Simulation summary

At the PET-OMAD-S (machine-learned potential) level, In2Al2SbAs3 (R3m, No. 160) (remark: without LO-TO splitting) shows a highest optical phonon frequency at Γ of 351 cm^-1.

According to PBE+D3(BJ), Ga4TeSe2S (P3m1, No. 156) has a mh* (harmonic average over directions) of 0.271 m0, a modulus of rigidity (Hill average) of 18.76 GPa, an E_Hill of 46.68 GPa, an elastic constant C11 of 88.62 GPa and an elastic constant C12 of 22.21 GPa.

At the r2SCAN+rVV10 level, maricite-type NaMnPO4 (-1.5% biaxial strain parallel to (100), zero out-of-plane strain) (remark: not the ground state) shows a largest local spin magnetic moment μ_spin of 4.171 Bohr magnetons.

At the PW91 level, Fe3CoPt3Ni5 (Pmm2, No. 25) shows a N(E) within ~0.4 eV of EF of 0.856 states/eV per atom, a spin polarisation near the Fermi level of -47.96 % and a largest local spin magnetic moment μ_spin of 2.960 Bohr magnetons.

According to LDA, Tl2SbBi (P4/mmm, No. 123) (using the In2SbBi cell parameters) has a bulk modulus B0 of 51 GPa.

According to r²SCAN, Au has a N(E) within ~0.2 eV of EF of 0.263 states/eV per atom and a Fermi-surface average of vF of 14.47 10⁵ m/s.

At the PBE+D3(BJ) level, MoSeTe (P3m1, No. 156) (+0.75% equibiaxial strain in (0001)) shows a volume of 22.1 Å³/atom.

At the MACE-MPA-0 (machine-learned potential) level, rock salt GeSe (Fm-3m, No. 225) (pressure: 6 GPa) shows a volume of 20.9 Å³/atom. As measured, GeSe (Pnma) at ambient pressure has a volume of 22.57 Å³/atom (diffraction).

According to GGA-PBE, L12 PtNi3 has a net magnetic moment μ of 0.59 Bohr magnetons per atom. When it is measured, the saturation moment per atom is 0.38 μB (Cu3Au type (L1_2), ordered, annealed, ordered; extrapolated to 0 K).

According to GGA-PBEsol, KN3 (P4/mmm) has a static relative permittivity of 6.4. In experiments on KN3 (I4/mcm), the static permittivity is 6.9.

At the PBE+U level, La4CoZnO8 (Cmmm, No. 65) shows a ΔEf of -3.11 eV atom⁻¹.

At the PET-OMat-S (machine-learned potential) level, Pb2TeS (Fmmm, No. 69) (pressure: 4 GPa) shows a volume of 27.2 Å³/atom.

At the GGA-PBEsol level, nitratine (NaNO3) (R-3c) (+1.2% biaxial strain in the (0001) plane) shows a volume of 12.5 Å³/atom. When unstrained NaNO3 (R-3c) is measured, the volume is 12.50 Å³/atom (diffraction).

According to LDA, RuIr2 (Amm2, No. 38) (using the RuCo2 cell parameters) has a mean NN distance of 2.459 Å and a mean bond length between the Ir site and its 12 nearest neighbours of 2.498 Å.

At the r²SCAN level, Pd3NiSi8 (Pmmm, No. 47) (remark: doubtful: it includes the strain energy of another functional's geometry) shows a ΔEf of -0.18 eV atom⁻¹.

According to GGA-PBE, NaLiTaNbO6 (C2) has a mh* (harmonic average over directions) of 2.181 m0.

According to MACE-MPA-0 (machine-learned potential), Sn2RuTaO6 (Pmm2, No. 25) has a lowest optical phonon frequency at Γ (imaginary shown as negative) of -88.94 cm^-1.

At the r²SCAN level, HfSiO4 (Imm2, No. 44) shows a volume of 23.4 Å³/atom. In the lab, HfSiO4 (I41/amd) shows a volume of 10.73 Å³/atom (diffraction).

At the PET-OMAD-S (machine-learned potential) level, GaAlSb2 (P3m1, No. 156) (remark: without LO-TO splitting) shows a highest optical phonon frequency at Γ of 309 cm^-1.

At the GGA-PBE level, TiNbRu2 (P4/mmm) shows a N(E) within ~0.2 eV of EF of 0.965 states/eV per atom and a Fermi-surface average of vF of 3.204 10⁵ m/s.

At the SevenNet-0 (machine-learned potential) level, a two-dimensional structure of SnSe2 shows a mean in-plane stiffness (2D Young's modulus) of 33.60 N/m.

At the EAM (force field) level, Ti2CoCu (P4/mmm, No. 123) (+1% biaxial strain parallel to (100), zero out-of-plane strain) shows a strain energy of 2.159 meV atom⁻¹ and a mean in-plane normal stress in the tension-positive convention of 2.336 GPa.

According to r²SCAN, SrZn2As2 (P-3m1, No. 164) has a volume of 22.4 Å³/atom.

According to GGA-PBEsol, fcc Co has a volume of 10.4 Å³/atom. Measurements on it find a volume of 11.13 Å³/atom (291 K, diffraction).